Q: What does PBE+U give for VCrO2F2 (C2/c, No. 15)?
A: The volume is 14 A^3/atom.

Task: estimate the PET-OMat-S (machine-learned potential) result for rock-salt hafnium nitride (ε_biax = -2.4% in the (001) plane).
Answer: volume 11 A^3/atom
Measurements on unstrained HfN (Fm-3m) find a volume of 11.53 Å³/atom (diffraction).

Task: estimate the DFT (PBEsol) result for dhcp Pd (P63/mmc).
Answer: volume 15 A^3/atom
In the lab, Pd (Fm-3m) shows a volume of 14.71 Å³/atom (diffraction).

Q: What does r2SCAN meta-GGA give for Mg3Hg3S5Se (P3m1, No. 156)?
A: The volume is 25 A^3/atom.

Task: estimate the DFT (PBE) result for FeCoB2 (Pmc21, No. 26) (under uniaxial strain of +2.4% in the [001] direction).
Answer: volume 8 A^3/atom

Task: estimate the r²SCAN+rVV10 result for CuGeO2 (P4mm, No. 99) (under an applied pressure of 1 GPa).
Answer: volume 13 A^3/atom

Q: What does PET-OMat-S (machine-learned potential) give for SnPbSi (Cm, No. 8)?
A: The volume is 33 A^3/atom.

Q: What does DFT (PBE) give for A15 trichromium silicide?
A: The volume is 12 A^3/atom.
Experimentally, Cr3Si (Pm-3n) has a volume of 11.81 Å³/atom (diffraction).

Q: What does DFT (PBEsol) give for CuPt-ordered In2PAs (R3m)?
A: The volume is 27 A^3/atom.

Task: estimate the PET-OMat-S (machine-learned potential) result for Ga3Al2As4Sb (R3m, No. 160).
Answer: volume 25 A^3/atom

Q: What does r2SCAN meta-GGA give for Ga5AlAs6 (P-4m2, No. 115) (under an applied pressure of 6 GPa)?
A: The volume is 21 A^3/atom.

Task: estimate the DFT (PBE) result for Zr2AlN MAX phase (ε_biax = +2.4% in the (0001) plane).
Answer: volume 17 A^3/atom

Q: What does PET-OMAD-S (machine-learned potential) give for La2ScAlO6 (P4/mmm) (at 3 GPa)?
A: The volume is 12 A^3/atom.

Task: estimate the r2SCAN meta-GGA result for phosphorus pentasulfide (Fdd2, No. 43).
Answer: volume 25 A^3/atom

Task: estimate the PBE+D3(BJ) result for SbTaCl8 (Cmmm, No. 65) (under an applied pressure of 1.5 GPa).
Answer: volume 25 A^3/atom

Task: estimate the DFT (PBEsol) result for PbZnTe2 (P-4m2).
Answer: volume 36 A^3/atom

Task: estimate the DFT (PBEsol) result for VNbO4 (Cmmm).
Answer: volume 11 A^3/atom

Q: What does DFT (PBEsol) give for Nb2AlC MAX phase (ε_biax = +2% in the (11-20) plane)?
A: The volume is 15 A^3/atom.

Q: What does rev-vdW-DF2 give for Sc2Ge2Te5 (P-3m1, No. 164) (ε_biax = +0.8% in the (10-10) plane)?
A: The volume is 29 A^3/atom.

Q: What does DFT-LDA give for Ge2SSe (P4/nmm)?
A: The volume is 20 A^3/atom.

Q: What does DFT (PBE) give for Zr6Mn6CuZn16 (Fm-3m, No. 225)?
A: The volume is 16 A^3/atom.

Task: estimate the DFT (PBEsol) result for Ga3P2As (P3m1).
Answer: volume 21 A^3/atom

Task: estimate the SevenNet-0 (machine-learned potential) result for Ba2LiScO4 (P4/mmm).
Answer: volume 18 A^3/atom

Q: What does PET-MAD-S 1.6 (machine-learned potential) give for CaAg4PSb (R3m, No. 160)?
A: The volume is 21 A^3/atom.